CdHg2Te3 (No. 44), -2.4% biaxial strain in the (001) plane by DFT-LDA -> volume 33.3 Å³/atom
Ni5S8 (No. 12), -1% biaxial strain in the (001) plane by DFT (PBE) -> volume 15.3 Å³/atom
RuNbO4 (No. 65) by DFT (PBE) -> volume 11.5 Å³/atom
W2MoSi6 (No. 21) by DFT (PBE) -> volume 13.6 Å³/atom
α-PbO2-type stannic oxide by optB88-vdW -> volume 12.2 Å³/atom; vs measured: SnO2 (P42/mnm): volume 11.91 Å³/atom (diffraction)
Al2TeSe (No. 186) by r2SCAN+D4 -> volume 28.3 Å³/atom
B3NP2 (No. 156), +0.75% uniaxial strain along [11-20] by PET-OMAD-S (machine-learned potential) -> volume 9.7 Å³/atom
SnCSi6 (No. 111) by GFN1-xTB (tight binding) -> volume 19.7 Å³/atom
PdTe2 (palladium ditelluride) (No. 205) by rVV10 -> volume 25.8 Å³/atom; vs measured: PdTe2 (P-3m1): volume 23.90 Å³/atom (113 K, diffraction)
Mn3IrN (No. 115), -1.6% uniaxial strain along [100] by SevenNet-l3i5 (machine-learned potential) (remark: doubtful) -> volume 11.8 Å³/atom; vs measured: unstrained Mn3IrN (Pm-3m): volume 11.98 Å³/atom (diffraction)
LiCdC12 (P6/mmm) by DFT (PBE) (remark: doubtful: it relaxed to a cell whose proportions differ from the given one's by over 8%) -> volume 13.6 Å³/atom
SmS (samarium monosulphide) (No. 225), +1% uniaxial strain along [110] by PET-OMat-S (machine-learned potential) -> volume 22.7 Å³/atom; vs measured: unstrained SmS (Fm-3m): volume 23.15 Å³/atom (diffraction)
GdAgS2 (No. 160), -3.6% biaxial strain in the (0001) plane by DFT (PBE) -> volume 26.3 Å³/atom; vs measured: unstrained GdAgS2 (P21): volume 22.65 Å³/atom (diffraction)
Hg2Zn2SeSTe2 (No. 156), -3% uniaxial strain along [0001] by DFT (PBEsol) -> volume 27.2 Å³/atom
AlCl3 (C2/m), +1.2% biaxial strain in the (001) plane by PBE+D3 -> volume 23.1 Å³/atom; vs measured: unstrained AlCl3 (C2/m): volume 22.09 Å³/atom (diffraction)
SrEuTi2O6 (No. 225), at 3 GPa by PET-OMat-S (machine-learned potential) -> volume 12.0 Å³/atom
ScAlN2 (R-3m) by optB88-vdW -> volume 9.9 Å³/atom
HfTiSe4 (I-4m2) by MACE-MPA-0 (machine-learned potential) -> volume 25.4 Å³/atom
Mg2ZrGeO6 (No. 146) by SevenNet-0 (machine-learned potential) -> volume 11.0 Å³/atom
W2S3Te (No. 44) by PBE+D3(BJ) -> volume 19.3 Å³/atom
face-centered cubic metallic lead by optB86b-vdW -> volume 30.9 Å³/atom; vs measured: volume 30.32 Å³/atom (diffraction)
SrB6 (Pm-3m), -0.8% uniaxial strain along [110] by DFT (PBEsol) -> volume 10.4 Å³/atom
Hf2CN (No. 166), +2% biaxial strain in the (11-20) plane by r2SCAN meta-GGA -> volume 12.3 Å³/atom
GeWO5 (No. 107) by DFT (PBE) -> volume 16.4 Å³/atom
Mn3Al (No. 139), +1% biaxial strain in the (001) plane by optB86b-vdW -> volume 12.1 Å³/atom
Co2GaAl (No. 123), -1% biaxial strain in the (110) plane by RPBE -> volume 11.9 Å³/atom
Ta2GeSi3 (No. 38) by MACE-MPA-0 (machine-learned potential) -> volume 15.0 Å³/atom
CdZnTe2 (I-42d) by DFT-LDA -> volume 29.9 Å³/atom
TaNbC2 (No. 227) by DFT (PBE) -> volume 11.2 Å³/atom
Ag6SnSb (No. 25) by PET-MAD-S 1.6 (machine-learned potential) -> volume 19.2 Å³/atom
wurtzite AlAs (P63mc) by GFN1-xTB (tight binding) -> volume 21.7 Å³/atom; vs measured: AlAs (F-43m): volume 22.67 Å³/atom (diffraction)
SnSiO4 (No. 4) by rigid-ion Morse (force field) (remark: doubtful: it relaxed to a cell whose proportions differ from the given one's by over 8%) -> volume 14.5 Å³/atom